DFT results

| Crystal | Space group | Method | Volume [Å³/atom] | experiment |
|---|---|---|---|---|
| Sr₂Ag₁₂Al₅ | No. 166 | r²SCAN | 19 | - |
| Fe2GeO4 | Fd-3m | r²SCAN | 11 | volume 10.63 Å³/atom (diffraction) |
| Cu₂MgSnS₄ | No. 121 | r²SCAN | 21 | - |
| Y₃Cu₄Si₄ | No. 71 | r2SCAN+rVV10 | 17 | - |
| CaHoV₂O₆ | No. 4 | r2SCAN+U | 11 | - |
| zircon-type ScAsO₄ | No. 141 | r2SCAN+rVV10 | 11 | - |
| ZrMoN | No. 129 | r²SCAN | 13 | - |
| MgSbF₅ | No. 14 | r2SCAN+rVV10 | 13 | - |
| ordered Hg₀.₂₅Cd₀.₇₅S | No. 215 | r2SCAN+rVV10 | 25 | - |
| Sc₃Au | No. 63 | PBEsol | 22 | - |
| CaTiGeO5 | C2/c | r²SCAN | 12 | - |
| Er₄O₄S₃ | No. 38 | r²SCAN | 16 | - |
| Rb₃Mo₂Br₉ | No. 194 | r2SCAN+U+rVV10 | 32 | volume 31.38 Å³/atom (diffraction) |
| InAsO₃ | No. 160 | r2SCAN+rVV10 | 15 | - |
| LiBi₃S₅ | No. 12 | r2SCAN+rVV10 | 24 | - |
| Sc₃Mg₂Pd₃ | No. 99 | r²SCAN | 19 | - |
| Pd₄Si | No. 87 | r²SCAN | 15 | - |
| Li₃CuV₄O₁₂ | No. 5 | r2SCAN+rVV10 | 12 | - |
| Y₃Sb₅O₁₂ | No. 217 | r²SCAN | 16 | - |
| LuTaO₄ | No. 13 | HSE06 | 12 | volume 11.92 Å³/atom (diffraction) |
| LiHfON | No. 109 | r²SCAN | 11 | - |
| Ba₃Lu₄O₉ | No. 146 | r²SCAN | 16 | volume 16.24 Å³/atom (diffraction) |
| Cu2GeTeS2 | Cc | r2SCAN+rVV10 | 21 | - |
| Mn₄Fe₃Al | No. 69 | r²SCAN | 13 | - |
| ordered ZnSn₀.₅Ge₀.₅N₂ | No. 82 | r²SCAN | 12 | - |
| ordered CuIn₀.₅Al₀.₅SeS | No. 1 | HSEsol | 21 | - |
| NiGe | P213 | r²SCAN | 13 | NiGe (Pnma): volume 13.40 Å³/atom (diffraction) |
| Tl₂In | No. 65 | r²SCAN | 29 | - |
| NaMgPS4 | I-4 | HSEsol | 25 | - |
| NaCaMgFeSi₄O₁₂ | No. 5 | r2SCAN+U | 11 | - |
| CaMg14ZnO16 | I4/mmm | HSE06 | 10 | - |
| Cu₂CdO₄ | No. 88 | r2SCAN+U | 11 | - |